Computed values

- SrNdGaO<sub>4</sub> [#39], start: r²SCAN: G0W0@r2SCAN (remark: 4f levels left out) least direct gap by G0W0 from r2SCAN 5.94 eV, excess of the least direct gap over the band gap by G0W0 from r2SCAN 0.10 eV
- CaIr<sub>2</sub>P<sub>2</sub> [#154], start: r²SCAN: G0W0@r2SCAN least direct gap by G0W0 from r2SCAN 0.57 eV, excess of the least direct gap over the band gap by G0W0 from r2SCAN 0.00 eV
- PmCd<sub>2</sub>F<sub>7</sub> [#2], start: r²SCAN: G0W0@r2SCAN (remark: 4f levels left out) least direct gap by G0W0 from r2SCAN 6.96 eV, excess of the least direct gap over the band gap by G0W0 from r2SCAN 0.11 eV
- Rb2AlBO4 [F-43m]: G0W0@r2SCAN least direct gap by G0W0 from r2SCAN 7.82 eV, excess of the least direct gap over the band gap by G0W0 from r2SCAN 0.01 eV
- wurtzite BP [P63mc], start: r²SCAN: G0W0@r2SCAN least direct gap by G0W0 from r2SCAN 3.80 eV, excess of the least direct gap over the band gap by G0W0 from r2SCAN 1.89 eV [measured: BP (F-43m): smallest direct gap 4.25 eV (film, photo- and electroreflectance)]
- NaNbSeS [#186], start: r²SCAN: G0W0@r2SCAN least direct gap by G0W0 from r2SCAN 1.79 eV, excess of the least direct gap over the band gap by G0W0 from r2SCAN 0.66 eV
- Ru<sub>4</sub>GeSi<sub>5</sub> [#29], start: r²SCAN: G0W0@r2SCAN least direct gap by G0W0 from r2SCAN 1.03 eV, excess of the least direct gap over the band gap by G0W0 from r2SCAN 0.00 eV
- zinc-blende GaSb [F-43m], start: r²SCAN: G0W0@r2SCAN least direct gap by G0W0 from r2SCAN 0.90 eV, excess of the least direct gap over the band gap by G0W0 from r2SCAN 0.00 eV [measured: band gap 0.81 eV (zinc blende, 0 K, temperature-dependent photoluminescence)]
- scheelite-type NdTaO<sub>4</sub>: G0W0@r2SCAN (remark: 4f levels left out) least direct gap by G0W0 from r2SCAN 7.11 eV, excess of the least direct gap over the band gap by G0W0 from r2SCAN 0.15 eV
- Na<sub>3</sub>GaP<sub>2</sub> [#72]: G0W0@r2SCAN least direct gap by G0W0 from r2SCAN 2.29 eV, excess of the least direct gap over the band gap by G0W0 from r2SCAN 0.11 eV
- Sr<sub>2</sub>CaAl<sub>2</sub>As<sub>2</sub>P<sub>2</sub> [#15], start: r²SCAN: G0W0@r2SCAN least direct gap by G0W0 from r2SCAN 2.35 eV, excess of the least direct gap over the band gap by G0W0 from r2SCAN 0.00 eV
- K<sub>2</sub>Sn<sub>2</sub>O<sub>3</sub> [#199], start: r²SCAN: G0W0@r2SCAN least direct gap by G0W0 from r2SCAN 2.65 eV, excess of the least direct gap over the band gap by G0W0 from r2SCAN 0.05 eV